Calculated properties

Calculations on SrLi2K2P2 (R-3m) (-2% equibiaxial strain in (0001)) with PBEsol yield a volume of 28.8 Å³/atom.

With PBEsol+DMFT, we obtain for Pd2BaSi (P6_3/mmc) a largest lasting moment of a d shell in the paramagnet of 0.016 μB, a largest instantaneous moment of a d shell of 0.627 μB and a mass enhancement of the quasiparticles of 1.008.

Calculations on ordered InP0.5As0.5 (P-4m2) with GFN1-xTB (tight binding) yield a transverse speed of sound in a polycrystal of 1.922 km/s and an elastic Debye temperature of 214.1 K.

Calculations on Zr2GeC MAX phase with PET-OMat-S (machine-learned potential) yield an energy of formation of -0.87 eV/atom.

Calculations on UAsTe (P4/nmm) with HSE06 yield a volume of 25.3 Å³/atom. In experiments on UAsTe (P4/nmm), the volume is 25.36 Å³/atom (diffraction).

Calculations on Co5Cu (Cmmm) (+0.75% equibiaxial strain in (100)) with MEAM (force field) yield an energy relative to the unstrained cell of 1.111 meV/atom and a mean in-plane stress, positive in tension of 2.096 GPa.

Calculations on BiNiAuAg (P3m1) with PBEsol yield a volume of 18.7 Å³/atom.

Calculations on Mo3NbSe2Te6 (P3m1) with vdW-DF2 yield a calculated band gap of 0.00 eV.

With PET-OMat-S (machine-learned potential), we obtain for Zn3Sc2Hf (P4/mmm) a bulk modulus of 86 GPa.

With rev-vdW-DF2, we obtain for BiCuO2 (Pma2) a longest distance from Bi to its first shell of neighbours of 2.440 Å.

With rev-vdW-DF2, we obtain for Hf3TiS2Se6 (C2/m) a calculated band gap of 0.00 eV.

Calculations on CuZnAs (P63mc) (-3% biaxial strain in the (11-20) plane) with r2SCAN yield a lattice constant a of 4.081 Å, a lattice constant c of 6.929 Å, a density of 6.604 g/cm³, a mean distance to the nearest neighbour of 2.379 Å, a shortest distance from As to its first shell of neighbours of 2.375 Å and a longest distance from As to its first shell of neighbours of 2.672 Å.

Calculations on PdZr2Si2 (Immm) (under 1.5 GPa) with PBEsol yield a volume of 16.5 Å³/atom.

With r²SCAN+D3(BJ), we obtain for Sr2Cu2O5 (Pbam) (-3% uniaxial strain along [001], other dimensions held) a density of states within about 0.4 eV of the Fermi level of 0.307 states/eV per atom, an energy relative to the unstrained cell of 8.850 meV/atom and a uniaxial stress, positive in tension of -8.365 GPa.

Calculations on GeSi5 (P-3m1) (uniaxially strained by -1% along [0001]) with GFN1-xTB (tight binding) yield a lowest optical phonon at the zone centre (negative if imaginary) of 48.94 cm⁻¹.

Calculations on PdRu3Sc4 (I4_1/amd) with LDA (remark: doubtful: it includes the strain energy of another functional's geometry) yield an energy of formation of -0.67 eV/atom.

Calculations on TiVRh (P2/c) (at 10 GPa) with HSE06 yield a volume of 13.6 Å³/atom.

With PBEsol, we obtain for WNi7 (Fm-3m) (+2.4% uniaxial strain along [111]) (remark: doubtful) a largest spin moment on one atom of 0.290 μB.

Calculations on Ni8Co2Rh (C2/m) (-2.4% equibiaxial strain in (010), other strain components zero) with r2SCAN yield a net moment of 0.91 μB/atom.

Calculations on NiAs-type niobium monosulfide (P6_3/mmc) (atoms initially in the NiAs-type arrangement) with MS-PBEl yield a volume of 15.5 Å³/atom. In the lab, NbS (P63/mmc) shows a volume of 15.42 Å³/atom (diffraction).

With HSE06, we obtain for Pd2ZrMg (Cmmm) (remark: doubtful: it includes the strain energy of another functional's geometry) an energy of formation of -0.77 eV/atom.

Calculations on BaAg2InSe4 (I-42m) with r2SCAN yield an energy of formation of -0.90 eV/atom.

Calculations on SnSi4C3Ge2 (Imm2) (+0.5% equibiaxial strain in (100)) with r²SCAN+rVV10 yield a lattice constant a of 3.110 Å, a lattice constant b of 3.242 Å, a lattice constant c of 31.95 Å, a density of 4.251 g/cm³, a mean distance to the nearest neighbour of 2.028 Å and a shortest distance from Si to its first shell of neighbours of 1.803 Å.

Calculations on LiSe (P6_3/mmc) with PBEsol yield a bulk modulus of 35 GPa.